## orthorhombic Ga4Na9 [Cmcm, no. 63], -4.5% biaxial strain in the (001) plane
r²SCAN results
longest center-to-vertex distance in the Ga coordination polyhedron: 2.499 Å
relative change in the (001) interplanar spacing: 1.849 %

## monoclinic HfO2 [P21/c, no. 14], +1.5% biaxial strain in the (100) plane
PBE results
calculated minimum direct band gap: 4.059 eV
lab value: unstrained HfO2 (monoclinic, P21/c): smallest direct gap = 5.61 eV (powder, 300 K, diffuse reflectance)

## rhombohedral PbMgSSe [R3m, no. 160]
PBEsol results
electron effective mass m*: 0.27 m_0

## ZnHgBr4, sheet, +2.4% biaxial strain in its plane
PBEsol results
softest optical mode frequency at q = 0 (negative if unstable): 36.87 1/cm

## VTiS4, free-standing 2D crystal
PBEsol results
a-axis length: 3.234 Å
unit cell dimension b: 5.605 Å
average nearest-neighbor distance: 2.356 Å
vertical distance between the top and bottom atoms: 2.934 Å

## GaSb
PBE results
average volume per atom: 30 A^3/atom

## orthorhombic ordered Sn0.5Ge0.5O2 [Cmmm, no. 65]
HSE06@PBE results
calculated energy gap: 2.8 eV

## monoclinic Cd3BeO4 [Cm, no. 8]
PBE results
average volume per atom: 14 A^3/atom